Calculated properties

HSE06 run on LuSF (space group No. 166) finished: volume = 18.6 Å³/atom [experimental value: volume = 18.72 Å³/atom (diffraction)]
r2SCAN run on KAu3Se2 (space group C2/m) finished: volume = 28.4 Å³/atom
PBE run on Fe2ScS4 (space group No. 12) finished: volume = 21.7 Å³/atom
PBE run on Zn3WN4 (space group No. 31) finished: volume = 12.5 Å³/atom